DFT results

Compound & Symmetry & System & Method & Remark & Calculated band gap [eV] & experiment \\
\hline
monoclinic GeSi$_{2}$N$_{4}$ & P2$_{1}$/m, No. 11 & +1% equibiaxial strain in (100), other strain components zero & GFN1-xTB (tight binding) & - & 3.45 & - \\
MgH2O2 & - & sheet & DFT-LDA & - & 3.87 & - \\
cubic CoGe & - & under 6 GPa & WC & - & 0.00 & CoGe (P213) at ambient pressure: band gap 0 eV (metallic, no gap) \\
ZrSeTe & - & free-standing 2D crystal & HSE & - & 0.82 & - \\
monoclinic ordered HfS$_{0.25}$Se$_{1.5}$Te$_{0.25}$ & Pm, No. 6 & biaxially strained by +2.4% in the (001) plane & PBE+D3(BJ) & - & 0.00 & - \\
cubic LiAl$_{5}$S$_{8}$ & F$\bar{4}$3m, No. 216 & - & GGA-PBE & - & 2.20 & - \\
orthorhombic La$_{2}$Ag$_{3}$Cu$_{3}$Al$_{4}$ & Amm2, No. 38 & uniaxial strain ε = -0.8% along [010] & GGA-PBE & - & 0.00 & - \\
double perovskite Sr$_{2}$AlSbO$_{6}$ & - & - & GLLB-SC & - & 4.89 & - \\
triclinic Se$_{5}$S & P1, No. 1 & uniaxial strain ε = -1% along [001] & HSE06@PBE & - & 1.73 & - \\
Ge2ZrNbO6 & P4/mmm & - & r²SCAN & - & 0.00 & - \\
2H-WSe$_{2}$ & - & uniaxial strain ε = +1.6% along [1$\bar{1}$00] & vdW-DF-cx & - & 0.89 & unstrained WSe2 (2H, P63/mmc): band gap 1.2 eV (bulk, indirect) \\
tetragonal Mo$_{5}$Si$_{3}$ & - & biaxially strained by -0.5% in the (001) plane & AM05 & - & 0.00 & unstrained Mo5Si3 (I4/mcm): band gap 0 eV (metallic, no gap) \\
monoclinic SnSi$_{3}$CGe$_{3}$ & Cm, No. 8 & biaxially strained by -2.25% in the (001) plane & HSE06@PBE & - & 0.64 & - \\
hexagonal ordered In$_{0.5}$Ga$_{0.5}$S & P$\bar{6}$m2, No. 187 & biaxially strained by +0.75% in the (0001) plane & HSE06@PBE & - & 1.66 & - \\
rhombohedral LaYGeI$_{2}$ & R3m, No. 160 & - & GW (G0W0 from PBE) & - & 0.55 & - \\
monoclinic ordered In$_{0.25}$Al$_{0.75}$N & Pm, No. 6 & - & r²SCAN & - & 2.62 & - \\
tetragonal Cs$_{2}$HgF$_{4}$ & I4/mmm, No. 139 & biaxially strained by -1.5% in the (001) plane & PBE+D3(BJ) & - & 2.19 & - \\
MgSnO2 & P4mm & at 2 GPa & HSE06@PBE & - & 1.99 & - \\
tetragonal TaTiRu$_{2}$ & P4/mmm, No. 123 & biaxially strained by -1.5% in the (100) plane & GGA-PBE & - & 0.00 & - \\
hexagonal Na$_{6}$SbBi & P$\bar{6}$m2, No. 187 & uniaxial strain ε = +1% along [1$\bar{1}$00] & DFT-LDA & doubtful: the gap is so narrow that the bands may be crossed or inverted & 0.11 & - \\
GeP & - & free-standing 2D crystal, strained +0.75% along both in-plane axes & HSE & - & 2.44 & - \\
tetragonal ordered Ba$_{0.5}$Ca$_{0.5}$TiO$_{3}$ & P4/mmm, No. 123 & - & GGA-PBE & - & 1.89 & - \\
tetragonal K$_{2}$SnBr$_{6}$ & P4/mnc, No. 128 & - & HSE06@PBE & - & 2.58 & - \\
trigonal ordered In$_{0.25}$Ga$_{0.75}$Te$_{0.25}$Se$_{0.75}$ & P3m1, No. 156 & under 6 GPa & HSE06+D3(BJ) & - & 0.21 & - \\